Simulation summary

DFT-r2SCAN predicts that cubic GaRhSc2 [Fm-3m, No. 225] has a theoretical density of 6.17 g/cm3, a decomposition energy (negative if stable) of 61 meV per atom, an atomisation energy per atom of 4.90 eV atom⁻¹ and a total DOS at the Fermi energy of 0.50 per eV per atom.

DFT-r2SCAN predicts that the (110) surface of CuZn2GaS4 [I-42m] has a surface formation energy of 0.56 J m⁻².

phonons alone in PBEsol, with the spins held in order, at 300 K gives Fe5SiB2 [I4/mcm] a mean free path of conduction electrons at 300 K limited by lattice vibrations alone of 2.5 nm and a phonon contribution to the electrical resistivity at 300 K of 69.09 μΩ-cm. In the lab, Fe5SiB2 (I4/mcm) shows a resistivity of 120 μΩ cm (polycrystal, 295 K).

DFT-HSE06 gives zinc-blende AlP [F-43m] a calculated smallest direct band-gap energy E_g,dir of 4.16 eV, a theoretical density of 2.34 g/cm3 and a decomposition energy (negative if stable) of -567 meV per atom. Experiment gives it a smallest direct gap of 3.6 eV (298 K) and a density of 2.42 g/cm³.

DFT-r2SCAN predicts that tetragonal Zn4Mg4Ba5 [I4/m, No. 87] has a r2SCAN resistivity of a square wire of width 8 nm at 300 K, including any spin-orbit correction of 99.4 μΩ-cm, a r2SCAN Drude scattering time τ of electrons at 300 K, including any SOC correction of 5.5 fs, a phonon-limited resistivity at 77 K from the Ziman formula (r2SCAN, including any spin-orbit correction) of 35.03 μΩ-cm, a plasma frequency ω_p (r²SCAN, with any spin-orbit correction) of 2.39 eV, a temperature coefficient of the phonon-limited resistivity at 300 K (r2SCAN, with any spin-orbit correction) of 0.341 % per K and a maximum-to-minimum directional resistivity ratio of 2.83.

r2SCAN+rVV10 gives tetragonal CdAg2SiS4 [I-42m, No. 121] a maximum M_2 (longitudinal acoustic mode) of 6.06 10⁻¹⁵ s³/kg, a maximum Brillouin figure of merit n⁷p²/(ρv) of 747.5 10⁻⁹ m² s/kg, a mean refractive index change per unit pressure of 5.05 10⁻³ per GPa and a stress-optical constant C_max of 56.1 per TPa.

DFT-r2SCAN gives orthorhombic InMg2PN4 [Pmn21, No. 31] a largest principal value of the r2SCAN BTE lattice thermal conductivity tensor at 300 K of 33.76 W/m·K and a κ_L(isotopically pure)/κ_L(natural) − 1 (r2SCAN, 300 K) of 1.74 %.

DFT-r2SCAN gives orthorhombic CaLiN [Pnma, No. 62] a cell volume per atom of 14.1 A^3/atom.

DFT-r2SCAN predicts that YMg2In3 [Cmmm] has a r2SCAN resistivity of a square wire of width 8 nm at 300 K, including any spin-orbit correction of 29.4 μΩ-cm, a r2SCAN Drude scattering time τ of electrons at 300 K, including any SOC correction of 11.6 fs, a phonon-limited resistivity at 77 K from the Ziman formula (r2SCAN, including any spin-orbit correction) of 2.59 μΩ-cm, a plasma frequency ω_p (r²SCAN, with any spin-orbit correction) of 5.57 eV, a temperature coefficient of the phonon-limited resistivity at 300 K (r2SCAN, with any spin-orbit correction) of 0.350 % per K and a resistivity anisotropy ρ_max/ρ_min (r2SCAN, with any spin-orbit correction) of 1.31.

r2SCAN's bands fitted to HSE06's (with spin-orbit coupling) predicts that orthorhombic copper barium tin selenide [Ama2, No. 40] has a band gap used in the calculation (HSE06 with spin-orbit coupling) of 1.50 eV.

r2SCAN+rVV10 predicts that trigonal HfFeI6 [P-31c, No. 163] (remark: the magnetic order is undecided) has a largest atomic magnetic moment of 3.53 Bohr magnetons and a saturation magnetic polarisation J_s of 0.00 T.

DFT-r2SCAN predicts that YB4 [P4/mbm] has a magnetic moment of 0.00 μ_B/atom.

r2SCAN+rVV10 gives tetragonal SnGa2MgN4 [I-42m, No. 121] a shear modulus of 83 GPa and a modulus of elasticity of 214 GPa.

PBEsol, harmonic gives hexagonal Zr5Sb3As [P63/mcm, No. 193] (element: Sb) a one-dimensional root mean square displacement of antimony atoms at 298 K (PBEsol) of 0.0705 Å.

r2SCAN+rVV10 gives PdAgTl [P63/mmc] a theoretical density of 12.73 g/cm3, a decomposition energy (negative if stable) of 58 meV per atom, an atomisation energy per atom of 3.42 eV atom⁻¹ and a total DOS at the Fermi energy of 0.34 per eV per atom.

r2SCAN's bands fitted to HSE06's (with spin-orbit coupling) predicts that Sn7GeO16 [Immm] has a band gap used in the calculation (HSE06 with spin-orbit coupling) of 2.93 eV.